- KNaFe2AuO3 (#5): DFT (r2SCAN) volume 17.5 Å3/atom
- La3FeO5 (#12): r²SCAN+U volume 17.5 Å3/atom
- Mo2MnSi2 (#127): DFT (r2SCAN) volume 14.0 Å3/atom
- MgMn2MoO6 (#146): DFT (r2SCAN) volume 10.8 Å3/atom
- HfMnCo (#74): DFT (r2SCAN) volume 14.7 Å3/atom
- Cs2NaVO4 (#11): DFT-PBE volume 20.3 Å3/atom [measured: volume 20.14 Å³/atom (diffraction)]
- NaLu2TaO4F4 (#121): DFT (r2SCAN) volume 12.2 Å3/atom
- SrAuSb (#194): DFT (r2SCAN) volume 28.3 Å3/atom [measured: volume 27.40 Å³/atom (diffraction)]
- CsAc2CuSe4 (#122): r²SCAN+rVV10 volume 29.5 Å3/atom
- antiferrodistortive SrTiO3: DFT-PBE volume 12.2 Å3/atom [measured: volume 11.84 Å³/atom (diffraction)]
- α-LiNH2 (I-4): DFT-PBE volume 8.2 Å3/atom [measured: volume 8.15 Å³/atom (diffraction)]
- ordered K0.5Na0.5TaO3 (#225): r²SCANh volume 12.4 Å3/atom
- KCuMnTe2 (I-4m2): DFT (r2SCAN) volume 27.7 Å3/atom
- LaSc3 (#194): DFT-PBE volume 27.8 Å3/atom
- ScMn6GaPb5 (Pmm2): DFT (r2SCAN) volume 22.0 Å3/atom
- Gd3BrCl5 (#164): r²SCAN+rVV10 volume 26.5 Å3/atom
- ordered CdTe0.5Se0.5 (#156): rev-vdW-DF2 volume 32.1 Å3/atom
- LiScMo3O8 (P3m1): DFT (r2SCAN) volume 10.8 Å3/atom
- BiCdO2Br (#63): r²SCAN+D4 volume 19.1 Å3/atom
- CsMgAuSe2 (#67): HSEsol volume 29.1 Å3/atom
- LiVPO3F4 (#1): r²SCAN+U volume 13.7 Å3/atom
- PdBe2 (#194): DFT (r2SCAN) volume 10.0 Å3/atom
- VTcCl6 (P31c): r²SCAN+rVV10 volume 21.7 Å3/atom
- Rb3GdF6 (#14): DFT (r2SCAN) volume 21.2 Å3/atom